Simulation summary

formula; symmetry; case; theory; remark; result; measured
LaV2Si2C; P4/mmm; Pb substituting for Si, 1 in 8; r2SCAN; -; substitution energy 1.75 eV; -
ScSbSe2Te; P1; chlorine-on-tellurium substitution (next to 2 Sb and 1 Sc), 1 in 6; HSE06+D3(BJ); -; substitution energy 0.05 eV; -
RhPd3; Pm-3m; -; HSE12s; -; density of states within about 0.4 eV of the Fermi level 1.021 states/eV per atom; -
SnTi3Sc2Na2O12; R3; -; vdW-DF3-opt2; doubtful: it includes the strain energy of another functional's geometry; energy of mixing from NaScTi2O6 and NaScSn2O6 in the R3 structure 18.54 meV/atom; -
Ta-Ni-Zn compound Ta2Ni3Zn; P6_3/mmc; -; PBEsol; -; "elastic constant C33 418.1 GPa; elastic constant C44 81.72 GPa; Poisson's ratio (Hill average) 0.296; longitudinal speed of sound in a polycrystal 5.309 km/s; transverse speed of sound in a polycrystal 2.856 km/s; elastic Debye temperature 404.9 K"; -
Cr3Si-type trimolybdenum silicide; -; nickel-on-silicon substitution, 1 in 8; vdW-DF-cx; -; density of states within about 0.4 eV of the Fermi level 0.501 states/eV per atom; -
Cr-Au compound CrAu5; Cmmm; neutral chromium-on-gold antisite defect (site 2 of 3), 24-atom cell, Au-rich; MACE-MPA-0 (machine-learned potential); -; formation energy 0.45 eV; -
TaAs2 (tantalum diarsenide); I4/mmm; (110) surface plane, 9.6 Å film; MS1; -; work function 4.18 eV; -
cesium barium tin sulfide (Cs2BaSn2S4); C2/m; -; HISS; -; calculated band gap 1.51 eV; -
Nb3Se4; P63/m; (0001) surface, 5.1 Å film; vdW-DF-C09; doubtful; work function 4.34 eV; -
Co-Pd compound CoPd5; Cmmm; -; HSE06; -; calculated band gap 0.00 eV; -
ZnIn2Se4 (zinc indium selenide); P-42m; neutral selenium monovacancy, 28-atom cell; HSE06; -; "calculated widest gap near the Fermi level 2.032 eV; calculated gap between filled and empty levels 2.032 eV"; undoped ZnIn2Se4 (I-4): band gap = 1.82 eV
Ti-In compound Ti3In; -; thin (001)-oriented layer, about 10 Å thick ({10-10} on the underlying hexagonal axes); r2SCAN; -; calculated band gap 0.00 eV; -
Ti-Ru-Cu compound Ti3Ru2Cu; P4/mmm; neutral titanium-on-ruthenium antisite defect, 24-atom cell, from the pure elements; SevenNet-0 (machine-learned potential); -; formation energy 1.66 eV; -
IrCuIn4; Fmmm; Ag substituting for Cu, 1 in 4; HISS; -; density of states within about 0.4 eV of the Fermi level 0.395 states/eV per atom; -
lithium barium phosphide (LiBaP); P-6m2; (11-20) surface plane, 4.4 Å film; WC; -; work function 0.68 eV; -
sodium tin bromide (Na2SnBr4); Cmmm; neutral bromine monovacancy (4-fold site), 28-atom cell; PBEsol; -; "calculated widest gap near the Fermi level 1.576 eV; calculated gap between filled and empty levels 0.238 eV"; -
ordered In0.25Al0.75P0.75Sb0.25; R3m; (11-20) surface plane, 8.1 Å film; LDA; doubtful: it includes the strain energy of another functional's geometry; surface energy 0.77 J/m2; -
palladium platinum silicide (Pd4Pt4Si); Cm; -; SOGGA; doubtful: the cell and its end members may not have kept one structure; energy of mixing from Pd8Si and Pt8Si in the I4/mmm structure -18.26 meV/atom; -
Fe2CoNiGe8; Immm; -; PET-OMat-S (machine-learned potential); -; volume 17.1 Å³/atom; -
SrAuCuGe2; I-4m2; Si substituting for Ge, 1 in 10; HSE06; -; substitution energy 0.03 eV; -
barium strontium magnesium oxide (Ba2SrMgO); P4/mmm; -; PBEsol; -; density of states within about 0.4 eV of the Fermi level 0.794 states/eV per atom; -
Y2C; Fd-3m; (001) surface, 10.2 Å film; r²SCAN+SOC; -; work function 2.82 eV; Y2C (R-3m): work function = 2.9 eV (polycrystal, photoelectron spectroscopy)
Ag5ZnAs; P4/mmm; -; HSE06; -; volume 18.7 Å³/atom; -